First-principles data

With hybrid DFT (HSE06), we obtain for rhombohedral Ga₃AlN₃Sb (R3m) an enthalpy of formation of -0.45 eV per atom.
Experiment gives unstrained BN (hexagonal, AA' stacking, P63/mmc) a highest zone-centre phonon of 1366 cm⁻¹ (Raman spectroscopy). With DFT (LDA), we obtain for w-BN (P6₃mc) ([11̄00]–[112̄0] shear strain: +1.12%) (remark: without LO-TO splitting) an ω_max(Γ) of 1138 cm^-1.
With DFT (PBEsol), we obtain for monoclinic Sc₂Ti₄C₃ (C2/m) an enthalpy of formation of -0.61 eV per atom.
With DFT (r2SCAN), we obtain for KInO2 (P63/mmc) an average nearest-neighbor distance of 2.348 angstrom, an a-axis lattice constant of 3.312 angstrom, a c of 12.24 angstrom and a ⟨d⟩ from the In site to its 6 NNs of 2.227 angstrom.
Calculations on tetragonal Mo₄C (I4₁/amd) with LAK (remark: doubtful: it includes the strain energy of another functional's geometry) yield an enthalpy of formation of 0.31 eV per atom.
With DFT (PBEsol), we obtain for orthorhombic La₃Y₃Li₃Mg₂Al (Imm2) a V/N of 26.9 Å³ per atom.
With hybrid DFT (HSE06), we obtain for hexagonal CsBr (P6₃/mmc) a V/N of 49.6 Å³ per atom.
When Ar (fcc, Fm-3m) at ambient pressure is measured, the band gap is 14.19 eV. Calculations on hcp Ar (P6₃/mmc) (at 2 GPa) with rVV10 yield a theoretical lowest direct band-gap energy E_dir of 8.682 eV.
With DFT (PBEsol), we obtain for tetragonal Ga₃P₂Sb (I4̄m2) (at 6 GPa) a lowest zone-center optical phonon frequency (negative if imaginary) of 43.70 cm^-1, a Tr(κL)/3 at 300 K of 21.56 W/mK, a κL perpendicular to c at 300 K of 24.93 W/mK and a direction-averaged lattice contribution to the thermal conductivity at 300 K with every element isotopically pure of 22.30 W/mK.
With hybrid DFT (HSE06), we obtain for tetragonal Al₂SbBi (P4̄m2) a highest Gamma-point phonon wavenumber of the calculated cell of 333.4 cm^-1.
With PET-MAD-S 1.6 (machine-learned potential), we obtain for Ti₂ZnN MAX phase (ε_biax = +2% in the (0001) plane) a V/N of 13.2 Å³ per atom.
Calculations on Mg2Cd3Te5 (I-4m2) with DFT (r2SCAN) yield a V/N of 34.7 Å³ per atom.
Calculations on tetragonal Rb₂SrMgBi₂ (P4̄m2) with DFT (PBEsol) yield a lowest zone-center optical phonon frequency (negative if imaginary) of 44.62 cm^-1.
Calculations on orthorhombic GaAlAs₂ (Pmm2) with DD-r²SCANH yield a theoretical Eg of 2.11 eV.
Calculations on trigonal Ca₂SeH₂ (P3̄m1) with optB88-vdW yield a lowest zone-center optical phonon frequency (negative if imaginary) of 146.5 cm^-1.
Calculations on tetragonal TaPt (P4/nmm) with DFT (PBEsol) yield a DOS within ~0.2 eV of EF of 0.467 states/eV per atom, a mean Fermi velocity ⟨vF⟩ of 5.553 10⁵ m/s, a Voigt–Reuss–Hill shear modulus of 89.18 GPa, a polycrystalline Young's modulus (Hill) of 239.7 GPa, an elastic stiffness coefficient c11 of 314.6 GPa and an elastic stiffness coefficient c12 of 263.6 GPa.
With DFT (r2SCAN), we obtain for LaZnCd (P63/mmc) (remark: doubtful: the cell and its end members may not have kept one structure) an energy of mixing ΔE_mix (reference states: LaCd₂ and LaZn₂, both in space group P6/mmm) of 24.82 meV per atom.
With hybrid DFT (HSE06), we obtain for tetragonal KNaCdSnS₄ (I4̄) a theoretical Eg of 3.07 eV.
Measurements on unstrained MnAl (τ, P4/mmm) find an ordered moment of 1.94 μB (for Mn). With hybrid DFT (HSE06), we obtain for τ-MnAl (P4/mmm) (-0.8% biaxial strain in the (110) plane) a DOS within ~0.2 eV of EF of 0.328 states/eV per atom, a spin polarization ratio near the Fermi energy of -43.43 % and a largest local spin magnetic moment μ_spin of 3.907 μ_B.
Calculations on CsK2Au3Bi2 (R-3m) with AM05 yield an enthalpy of formation of -0.35 eV per atom.
With rVV10, we obtain for trigonal Mo₃SSe₂Te₃ (P3m1) a V/N of 23.4 Å³ per atom.
Calculations on tetragonal ScZr₄ (I4/m) with HSEsol yield a V/N of 22.8 Å³ per atom.
With DFT (r2SCAN), we obtain for hexagonal KBeP (P6₃/mmc) a theoretical lowest direct band-gap energy E_dir of 1.618 eV.
Calculations on Ca3Al4Zn2 (P-62m) with hybrid DFT (HSE06) (remark: doubtful: it includes the strain energy of another functional's geometry) yield an enthalpy of formation of -0.24 eV per atom.